Crystal & Symmetry & Case & Theory & Remark & Result & lab value \\
\hline
SiTeY & P4/nmm, no. 129 & - & r2SCAN+D4 & - & volume 24.5 Å³/atom & - \\
BaPtGe & P213 & - & DFT-r2SCAN & - & magnetic moment 0.00 μB/atom & - \\
CuPdZn2 & P4/mmm, no. 123 & - & DFT-r2SCAN & - & volume 13.2 Å³/atom & - \\
GaP with 6×10¹⁵ cm⁻³ Be at +0.6% strain & - & - & VASP (PBEsol) & the next with an even envelope & splitting to the next level 31.3 meV & - \\
Chevrel-phase Mo6Se8Tl & - & - & DFT-r2SCAN & - & volume 22.3 Å³/atom & - \\
Ac2SbTe & I41/amd & - & DFT-PBEsol & - & formation energy -1.41 eV/atom & - \\
LiReO2F4 & P-421m & - & an optimally tuned hybrid (PBE-based, with a spin-orbit correction) & - & calculated excess of the least direct gap over the band gap, by the optimally tuned hybrid 0.01 eV & - \\
Li4Lu5Po8Te2 & P-3m1 & - & r2SCAN+rVV10 & - & calculated band gap 0.00 eV & - \\
NbRh11(0001) surface & P-62m, no. 189 & - & DFT-PBE & - & surface energy 1.89 J/m2 & - \\
ArAs4NeO6 & Cm, no. 8 & - & vdW-DF3-opt2 & - & formation energy -1.08 eV/atom & - \\
AgAuS2 & P21/c & neutral Ag vacancy, Ag-rich & DFT-r2SCAN & - & formation energy 0.85 eV & - \\
H2N–Si–NH–Si(NH)–F surface dimer under +0.5% strain & - & - & r2SCAN ΔSCF with a full core hole & - & Si 2p shift of the left atom 1.24 eV; Si 2p shift of the right atom 1.97 eV & - \\
gallium antimonate (GaSbO4) & P-42_1m, no. 113 & (110)-oriented surface & r2SCAN+rVV10 & - & semilocal ionisation energy 8.15 eV; semilocal electron affinity 6.62 eV & - \\
LiTh4Sb2Te3 & R-3m & - & r2SCAN+rVV10 & - & volume 31.1 Å³/atom & - \\
Al2Ba2CaGe2 & Immm, no. 71 & - & DFT-PBE & - & density 4.08 g/cm³; energy above competing phases 30 meV/atom; cohesive energy 3.33 eV/atom; states at Fermi level 0.34 per eV per atom & - \\
0.65 µm Al3InP4 film with a doping density of 1 × 10^15 cm^-3 & - & - & golden-rule ionisation rates on PBE orbitals with energies matched to HSE06 & - & electrons' ionisation threshold 3.80 eV & - \\
GaInSb2 at a strain of −1.9% & - & - & DFT-PBEsol & - & energy above the binaries 15.6 meV per atom & - \\
anion-initiated GaInAs2 on Ga3InAs4 under +0% strain & - & - & our DFT code (PBE) & positive if it keeps its carrier in the second material & valence band offset -0.0994 eV; conduction band offset -0.0719 eV & - \\
350 °C-annealed GaSb with an AlSb content of 40% and germanium doping of 10^19.35 cm⁻³ (growth conditions: 695 °C, anion share 0, 10^−4 bar hydrogen) & - & - & our DFT code (r2SCAN) & - & log10 of the holes per cm³ 19.35; log10 of the solubility per cm³ 20.58; supersaturation -0.614 eV & - \\
MoNa4O5 & P-1, no. 2 & element: Na, temperature: 600, vacancies: 2 & PET-MAD, by classical dynamics & an upper limit & log10 of Na's tracer diffusion coefficient (or its upper limit) at 600 K with 2% of its sites empty, in dynamics under a universal potential -7.99 cm²/s; log10 of Na's ionic conductivity (or its upper limit) at 600 K with 2% of its sites empty, in dynamics under a universal potential -3.00 S/cm & - \\
four-coordinate vacancy next to Al in HfO2 (Δμ(O) = −3 eV) & - & - & VASP (PBEsol, Makov-Payne) & - & depth of the first electron 1.10 eV; relaxation energy of the first electron 1.21 eV; correlation energy U 0.179 eV & - \\
BiO3Pr & P3m1, no. 156 & - & DFT-r2SCAN & - & volume 15.8 Å³/atom & - \\
SiO2: α-quartz with 1 Al, 1 C and 3 H added, and 2 Si removed, in charge state −1, structure e6fc23 & - & - & our DFT code (PBEsol) & - & energy from the start -0.10 eV & - \\
Cu7Rh & Fm-3m, no. 225 & - & DFT-r2SCAN & - & magnetic moment 0.00 μB/atom & - \\
AlB2-type vanadium diboride & - & - & DFT-r2SCAN & - & calculated band gap 0.00 eV & band gap 0 eV (a metal, no gap) \\
AsPPd & Cc, no. 9 & - & DFT-r2SCAN & - & formation energy -0.39 eV/atom & - \\
lithium lead iodide (LiPbI3) & P3m1, no. 156 & - & r2SCAN+rVV10 & - & formation energy -0.95 eV/atom & - \\
CaSeO4 & I41/a & - & a hybrid's calculation of manganese's light (HSE06 ΔSCF on r2SCAN+U's structure, scaled to measurement) & - & energy of Mn²⁺'s emission 2.56 eV & - \\
silver-doped ZnSe with a dopant concentration of 10^20.7 cm⁻³, annealed at 500 °C after growth at 1000 °C, an anion share of 1 and a hydrogen partial pressure of 10^−1 bar & - & - & VASP (PBEsol with hybrid band edges) & - & log10 of the holes per cm³ 14.09; acceptor level 0.355 eV; supersaturation 0.269 eV & - \\
magnesium tetrachloroaluminate (MgAl2Cl8) & C2/c, no. 15 & - & a hybrid's calculation of manganese's light (HSE06 ΔSCF on r2SCAN+U's structure, scaled to measurement) & - & energy of Mn²⁺'s emission 2.04 eV & - \\
B in Si(001) (strain +3%, Δμ_As = −0.1 eV) & - & - & VASP (PBE) & - & surface energy 0.519 J/m²; clearing potential -0.829 eV; mean surface stress 1.67 N/m; distance to a phase boundary 0.66 eV; segregation energy 0.188 eV & - \\
CsF2Tl & P2_1/c, no. 14 & - & r2SCAN+rVV10 & - & magnetic moment 0.00 μB/atom & - \\